DFT results

Compound	Space group	System	lab value	Theory	Remark	Result
InGa$_5$As$_3$Sb$_3$	P3m1, no. 156	+0.8% biaxial strain parallel to (0001)	-	PBEsol	-	energy relative to the unstrained cell 1.312 meV/atom; mean in-plane stress, positive in tension 0.975 GPa
NiCuAl	Cmcm, no. 63	-	-	PBEsol+SOC	-	density of states within about 0.2 eV of the Fermi level 0.289 states/eV per atom
Mg$_2$SeTe	I$\bar{4}$2d, no. 122	-1.5% biaxial strain parallel to (100)	-	r2SCAN	-	lattice constant c 12.17 Å; density 3.604 g/cm³; mean distance to the nearest neighbour 2.627 Å; shortest distance from Se to its first shell of neighbours 2.577 Å; longest distance from Se to its first shell of neighbours 2.580 Å; strain normal to the (100) plane 1.966 %
BaMgSn	P4/nmm	-	-	HSE06	-	computed band gap 0.00 eV
Sc$_3$In$_3$AlN$_7$	R3m, no. 160	-	-	r2SCAN	-	hole mass (harmonic mean over directions) 0.543 m_e
LaCO$_3$F	P$\bar{6}$2m, no. 189	under +2.4% shear between [0001] and [11$\bar{2}$0]	-	HSE06	-	computed smallest direct gap 7.032 eV
Zr$_2$GaSi$_2$	C2/c, no. 15	-	-	PET-OMat-S (machine-learned potential)	without LO-TO splitting	highest zone-center phonon frequency 386 cm⁻¹
InTaO4	C2/m	-	InTaO4 (P2/c): volume 11.98 Å³/atom (diffraction)	r2SCAN	-	volume 14.2 Å³ per atom
Nb$_2$AlN	R$\bar{3}$m, no. 166	-	-	LDA	doubtful: it includes the strain energy of another functional's geometry	formation energy -0.92 eV per atom
SrCo$_2$As$_2$	I4/mmm, no. 139	-	-	r2SCAN	-	formation energy -0.62 eV per atom
Co$_2$NiGe$_2$	R3m, no. 160	under uniaxial strain of -1.6% in the [11$\bar{2}$0] direction	-	r2SCAN	-	density of states within about 0.2 eV of the Fermi level 0.489 states/eV per atom; energy relative to the unstrained cell 1.461 meV/atom; uniaxial stress, positive in tension -2.443 GPa
CuHg$_2$GaTeS$_3$	P1, no. 1	-	-	PBEsol	-	transverse speed of sound in a polycrystal 1.812 km/s; elastic Debye temperature 211.6 K